Ac2Mg3P4 [P3m1] | r²SCANh | magnetization M 0.0 μB per atom
HfSeS [R3m, #160] | DFT (LDA) | calculated band gap 0.2 eV
Sc2TiCrC4 [Immm, #71] | DFT-r2SCAN | heat of formation -0.5 eV atom⁻¹
HgIBr [Pmn21, #31] | r²SCAN+rVV10 | lattice energy 94.0 kJ mol⁻¹
ScAlN2 [R-3m, #166] | r²SCAN+rVV10 | heat of formation -1.8 eV atom⁻¹
NbGa4 [Cmcm, #63] | DFT-PBE | magnetization M 0.0 μB per atom
andreyivanovite (CrFeP), no spin | DFT-r2SCAN | cell volume per atom 11 Å^3/atom [measured: CrFeP (Pnma): volume = 11.55 Å³/atom (diffraction)]
Pt2Si [I4/mmm, #139] | DFT-r2SCAN | mass per unit volume 14.99 g/cm3 | energy of cohesion 6.11 eV atom⁻¹ | density of states at the Fermi level 0.23 per eV per atom [measured: density = 16.268 g/cm³ (X-ray)]
MgP4 [P21/c, #14] | DFT-r2SCAN | heat of formation -0.4 eV atom⁻¹
ScMnCo4 [P63mc, #186] | DFT-r2SCAN | magnetization M 1.7 μB per atom
LaGaGe2 [P-3m1, #164] | DFT-r2SCAN | cell volume per atom 23 Å^3/atom
Cs3FeO3 [C2/m, #12] | r²SCAN+U | magnetization M 0.0 μB per atom